At the r2SCAN level, Mn3Zn2Ga2 intermetallic (C2/m) shows a density of states within about 0.2 eV of the Fermi level of 0.500 states/eV per atom, a spin polarisation near the Fermi level of -43.38 % and a largest spin moment on one atom of 3.305 μB.
At the SCAN level, the (11-20) surface of MgSnO3 (R3c) (10.5 Å film) (remark: doubtful: it includes the strain energy of another functional's geometry) shows a surface energy of 1.85 J/m².
At the PBEsol level, cobalt palladium phosphide (CoPdP) (P4/nmm) shows a volume of 12.3 Å³ per atom.
At the r2SCAN level, the (110) surface plane of MnCo4Pd intermetallic (P2/m) (4.4 Å film) (remark: doubtful) shows a spin polarisation near the Fermi level of -57.76 %.
According to r2SCAN, a neutral Pd vacancy (site 2 of 2) in Sc5Pd4Zn (P4/mmm) (40-atom cell) has a mean outward shift of the defect site's first shell of neighbours of -0.040 Å and a largest shift of a host atom of 0.145 Å.
At the PET-OMat-S (machine-learned potential) level, the (11-20) surface plane of MnCuGa intermetallic (P-6m2) (6.1 Å film) shows a surface energy of 1.34 J/m².
According to LDA, the (110) surface plane of Ir3Ni intermetallic (Pmmm) (6.5 Å film) (remark: doubtful: it includes the strain energy of another functional's geometry) has a surface energy of 3.21 J/m².
According to r2SCAN, a neutral carbon vacancy defect (VC) in a sheet of NiCuC4N4 (20-atom cell) (remark: doubtful) has an ionization potential of 6.50 eV.
According to revTPSS, aluminum-site iron (FeAl) in Nb2AlC MAX phase (25% Fe) has a density of states within about 0.4 eV of the Fermi level of 0.446 states/eV per atom, a spin polarisation near the Fermi level of -7.40 %, a net spin moment of the cell of 1.562 μB and a largest spin moment on one atom of 2.070 μB.
At the PBEsol level, Cs2K2Zn4Sb3P (Cm) (remark: doubtful: the gap is so narrow that the bands may be crossed or inverted) shows a computed band gap of 0.09 eV.
At the MACE-MPA-0 (machine-learned potential) level, Ge substituting for Ga (14-fold site) in Ru3PtGa4 (R-3m) (1 in 16) shows a substitution energy of 0.26 eV.
According to OFR2, the (010) surface plane of Cu2HgSiSeTe3 (Cm) (12.8 Å film) (remark: doubtful: the cells may differ in a second way, such as a distortion that only some of them made, so their differences needn't come from the stated change) has an electron affinity of 4.69 eV.
According to rVV10, selenium-site antimony (SbSe) (site 5 of 6) in TaW3S2Se6 (Pm) (1 in 12) has a density of states within about 0.4 eV of the Fermi level of 0.513 states/eV per atom.
At the r2SCAN+SOC level, the (10-10) surface of rhombohedral BaBiO3 (R-3) (3.6 Å film) shows an electron affinity of 3.79 eV.
According to r2SCANh, scheelite-type CaMoO4 (I41/a) has a computed widest gap near the Fermi level of 4.646 eV and a computed gap between filled and empty levels of 4.646 eV. Measurements on it find a band gap of 4.5 eV (tetragonal scheelite, single crystal, optical absorption).
At the r2SCAN level, TiNb5Co4Ni2 (Imm2) shows a density of 8.676 g/cm³, a mean distance to the nearest neighbour of 2.499 Å, a lattice constant a of 4.196 Å, a lattice constant b of 12.01 Å, a lattice constant c of 6.577 Å and a mean distance from Co to its 13 nearest neighbours of 2.732 Å.